First-principles data

formula & space group & system & functional & remark & result & experiment \\
\hline
ordered Mg$_{0.4}$Cd$_{0.4}$Hg$_{0.2}$S & R3m & - & PBEsol & - & cell length a 4.087 Å; c lattice constant 49.83 Å; density ρ 4.384 g/cm3; average nearest-neighbour interatomic distance 2.485 Å & - \\
W2Mo2S3Se5 & P3m1 & at 4 GPa & PBE+D3(BJ) & - & cell length a 3.191 Å; c lattice constant 24.13 Å; density ρ 8.201 g/cm3; average nearest-neighbour interatomic distance 2.454 Å; minimum distance from W to its nearest neighbors 2.401 Å; longest W–neighbour distance in the first coordination sphere 2.521 Å & - \\
CdHgZn2S4 & P3m1 & +3% biaxial strain in the (0001) plane, other dimensions held & r2SCAN & - & m$_h$* (harmonic average over directions) 0.462 m_e; total energy per atom referenced to zero strain 16.29 meV per atom; mean in-plane stress (negative in compression) 3.793 GPa & - \\
Ag2Ga2SeS3 & P1 & - & PBEsol & - & cell length a 6.740 Å; cell length b 6.800 Å; c lattice constant 7.931 Å; density ρ 5.067 g/cm3; average nearest-neighbour interatomic distance 2.333 Å; minimum distance from Ga to its nearest neighbors 2.173 Å & - \\
ordered W$_{0.5}$Mo$_{0.5}$O$_3$ & Pmm2 & (010)-plane biaxial strain: +0.5% & PBE & doubtful: the gap is so narrow that the bands may be inverted & m$_h$* (harmonic average over directions) 1.695 m_e & - \\
ordered Cd$_{0.5}$Hg$_{0.5}$Se & P3m1 & uniaxially strained by -0.75% along [1-100] & Stillinger-Weber (force field) & - & volume 27.8 Å³ per atom & - \\
orthorhombic strontium hafnate & Pnma & - & PET-MAD-S 1.6+D3(BJ) (machine-learned potential) & - & volume 13.5 Å³ per atom & - \\
stannous fluoride (SnF$_2$) & P4$_2$/mnm & - & PBE & - & volume 19.7 Å³ per atom & SnF2 (P212121): volume = 18.11 Å³/atom (diffraction) \\
AlInO$_3$ & R3c & - & LDA & - & volume 9.9 Å³ per atom & - \\
ordered Cd$_{0.5}$Zn$_{0.5}$Ga$_2$O$_4$ & F-43m & - & SCAN & - & effective mass of electrons 0.24 m_e & - \\
In$_2$NCl & Pmn2$_1$ & - & rev-vdW-DF2 & - & ΔH$_f$ -0.23 eV per atom & - \\
TaNiSi$_2$ & Pmn2$_1$ & - & MACE-MPA-0 (machine-learned potential) & - & Voigt–Reuss–Hill shear modulus 47.36 GPa; VRH-averaged elastic modulus E 132.3 GPa & - \\
TiMo$_4$Te$_6$Se$_4$ & P3m1 & - & LDA & doubtful: the average over energy may be far from the value at the Fermi level itself, and can even change the other way & N(E) within ~0.4 eV of E$_F$ 0.561 states/eV per atom & - \\
BaMgC2O6 & R-3c & at 8 GPa & r²SCAN+D4 & - & computed min. direct gap 4.908 eV & - \\
InGaAlP$_3$ & P3m1 & starting from P3m1 structure 1 & optB88-vdW & doubtful: it includes the strain energy of another functional's geometry & ΔH$_f$ -0.43 eV per atom & - \\
tantalum dioxyfluoride (TaO$_2$F) & P4/mmm & - & PET-MAD-S 1.6 (machine-learned potential) & - & volume 15.1 Å³ per atom & - \\
Al$_2$SiO$_5$ & Cmcm & - & r2SCAN & - & computed band gap 6.21 eV & Al2SiO5 (Pnma): band gap = 9.1 eV (single crystal, XPS valence edge plus core-level electron energy loss onset) \\
Pb2WMoO8 & I-4 & - & HSE06@PBE & doubtful: the step to a band edge, which was taken from another method's bands, may not hold here & computed min. direct gap 4.441 eV & - \\
Cs$_2$PdF$_6$ & Fm-3m & +2% [111] uniaxial strain, lateral dimensions fixed & r2SCAN & - & applied uniaxial stress (σ > 0 for tension) 0.518 GPa & - \\
molybdenum trioxide-II & - & uniaxially strained by +0.8% along [010] & rVV10 & - & minimum optical phonon frequency ω$_{min}$ at the Γ point (imaginary modes negative) 93.22 cm-1 & - \\
AlWCo$_6$ & P-6m2 & - & r2SCAN & - & N(E) within ~0.2 eV of E$_F$ 0.692 states/eV per atom; spin polarization ratio near the Fermi energy -47.66 %; maximum atom-resolved spin moment 1.312 Bohr magnetons & - \\
titanium dioxide (TiO$_2$) & Fm-3m & cell parameters taken from ZrO$_2$ & SCAN & - & effective mass of electrons 1.06 m_e & unstrained TiO2 (anatase, I41/amd): electron mass = 1 m_e (smallest effective mass, slightly oxygen-deficient) \\
Hf$_6$C$_5$ & C2/m & - & LDA & - & N(E) within ~0.4 eV of E$_F$ 0.237 states/eV per atom & - \\
RhCo2 & C2/m & - & WC & doubtful: it includes the strain energy of another functional's geometry & ΔH$_f$ 0.09 eV per atom & - \\
ordered ZnS$_{0.5}$Te$_{0.5}$ & P3m1 & - & Stillinger-Weber (force field) & - & elastic stiffness c44 28.08 GPa; VRH Poisson's ratio 0.330; longitudinal sound speed in the polycrystalline material 5.376 km s⁻¹; polycrystalline transverse sound velocity 2.708 km s⁻¹; Θ$_D$ (elastic) 312.2 K & - \\
tungsten mononitride (WN) & P6$_3$mc & cell parameters taken from NbN & PBEsol & - & N(E) within ~0.2 eV of E$_F$ 0.797 states/eV per atom; ⟨v$_F$⟩ 3.065 10⁵ m/s & - \\
LiNbO3-type zinc metagermanate & - & +2% equibiaxial strain in (0001), other strain components zero & HSE06@PBE & - & computed band gap 3.04 eV & - \\
CoNi$_4$Si$_{10}$ & Immm & (100)-plane biaxial strain: -3% & PET-OMat-S (machine-learned potential) & - & volume 12.7 Å³ per atom & - \\
Ti$_2$Si$_3$C$_5$ & P3m1 & at a pressure of 2 GPa & PBE & - & volume 11.5 Å³ per atom & - \\
ordered CdSe$_{0.25}$S$_{0.25}$Te$_{0.5}$ & Pm & (001)-plane biaxial strain: +1.2% & r2SCAN & - & cell length a 7.357 Å; cell length b 4.494 Å; c lattice constant 7.599 Å; density ρ 5.392 g/cm3; average nearest-neighbour interatomic distance 2.662 Å; minimum distance from S to its nearest neighbors 2.561 Å & - \\
Cd$_2$InVO$_6$ & C2/m & uniaxially strained by -2% along [001] & PBEsol & - & longest In–neighbour distance in the first coordination sphere 2.219 Å; average Poisson strain 0.784 % & - \\
C15 LaMg$_2$ & Fd-3m & - & r2SCAN & - & N(E) within ~0.2 eV of E$_F$ 0.784 states/eV per atom; melting temperature 1099 K & melting point = 1048 K \\